Computed values

| Formula | Symmetry | Case | Method | Remark | Result | observed |
|---|---|---|---|---|---|---|
| monoclinic ordered InTe0.5Se0.5 | Cm, no. 8 | - | PBE+D3(BJ) | - | a-axis length 21.74 Å; cell parameter along the b axis 4.188 Å; unit-cell edge length c 8.802 Å; crystal density 5.639 g/cc; mean nearest-neighbor separation 2.756 Å | - |
| alpha-cristobalite SiO2 | P4_12_12, no. 92 | - | r2SCAN | - | harmonic mean of the directional hole effective masses 1.863 m_0 | - |
| tetragonal ordered Cd0.5Zn0.5Se | P-4m2, no. 115 | - | PET-OMat-S (machine-learned potential) | - | volume per atom 26.6 Å³/atom | - |
| tetragonal Sr2ZrRuO6 | P4/mcc, no. 124 | - | MACE-MPA-0 (machine-learned potential) | - | maximum zone-centre phonon frequency ω_max of the modelled cell 791.7 1/cm; ΔE vs. I4/m order 17.92 meV per atom | - |
| tetragonal Fe2Mn2Ni | I4mm, no. 107 | - | PET-OMat-S (machine-learned potential) | not the ground state | lowest optical phonon frequency at Γ (imaginary shown as negative) 148.6 1/cm | - |
| trigonal ordered Hf1.5Zr1.5C2 | P3m1, no. 156 | - | r2SCAN+rVV10 | - | DOS near EF (about ±0.2 eV) 0.228 states/eV per atom | - |
| tetragonal InAl2 | I4/mmm, no. 139 | under an applied pressure of 4 GPa | PET-OMat-S (machine-learned potential) | - | lowest optical phonon frequency at Γ (imaginary shown as negative) 44.24 1/cm | - |
| Nb2MoO6 | P42/mnm | -2.25% uniaxial strain along [001], other dimensions held | PET-OMat-S (machine-learned potential) | doubtful: it relaxed to a cell whose proportions differ from the given one's by over 8% | ΔE vs. the undeformed cell 4.926 meV per atom; axial stress under uniaxial loading (tensile positive) -5.677 GPa | - |
| orthorhombic TiCoNi2 | Amm2, no. 38 | - | PBE | - | volume per atom 11.6 Å³/atom | - |
| zinc blende GeC | F-43m, no. 216 | +3% (001) biaxial strain | PBEsol | without LO-TO splitting | highest phonon wavenumber at q = 0 (without LO–TO splitting) 632 1/cm | - |
| tetragonal RuNi2AgAl4 | P4/mmm, no. 123 | - | PET-OMat-S (machine-learned potential) | - | volume per atom 13.5 Å³/atom | - |
| NaLuS2 | R-3m | +2.4% shear strain between [1-100] and [11-20] | PBE | - | mean nearest-neighbor separation 2.739 Å; smallest first-neighbour distance of sulfur 2.688 Å; maximum first-shell bond length around sulfur 2.939 Å | - |
| hexagonal CuSe | - | +3% (0001) biaxial strain | r2SCAN | - | volume per atom 21.0 Å³/atom | unstrained CuSe (P63/mmc): volume = 19.31 Å³/atom (diffraction) |
| NiPdSn8 | C222 | - | RPBE | doubtful: the k-mesh, or the interpolation on it, may be too coarse | DOS near EF (about ±0.2 eV) 0.344 states/eV per atom | - |
| LuAl5 | P6/mmm | - | PBE | - | crystal density 4.552 g/cc; mean nearest-neighbor separation 2.780 Å; a-axis length 5.439 Å; unit-cell edge length c 4.413 Å; mean first-shell distance ⟨R⟩ for the Al site 2.712 Å | - |
| ScGe2SbSe5 | - | free-standing 2D crystal, -3% in-plane biaxial strain | PBEsol | doubtful | IP 4.41 eV | - |
| half-Heusler LiMgP | F-43m, no. 216 | - | revPBE | - | computed band gap Eg 1.61 eV | optical gap = 2.43 eV (taken as a direct gap, at an unstated temperature) |
| orthorhombic PbZnSSe | Amm2, no. 38 | - | LDA | - | volume per atom 21.9 Å³/atom | - |
| monoclinic PtPdTe4 | P2_1/c, no. 14 | uniaxial strain ∥ [001]: +2.4%, transverse dimensions constant | HSE06 | - | computed band gap Eg 0.00 eV | - |
| cubic LiMgAuSn | F-43m, no. 216 | - | LDA | - | DOS near EF (about ±0.2 eV) 0.168 states/eV per atom | - |
| VWO5 | Cc | - | SevenNet-l3i5 (machine-learned potential) | - | bulk modulus B 93 GPa | - |
| cubic LaFeO3 | Pm-3m | at 4 GPa | WC | doubtful | net magnetic moment μ 0.54 μB per atom | LaFeO3 (orthorhombic perovskite, Pnma) at ambient pressure: saturation moment per atom = 0.0088 μB (single crystal, in a saturating field, weak ferromagnetic moment of canted antiferromagnet, bulk) |
| hexagonal V2WC3 | P-62c, no. 190 | - | PET-OMAD-S (machine-learned potential) | - | formation energy -0.28 eV atom⁻¹ | - |
| MnTe | P63/mmc | +2.25% shear strain between [0001] and [11-20] | PBEsol | - | net magnetic moment μ 0.00 μB per atom | - |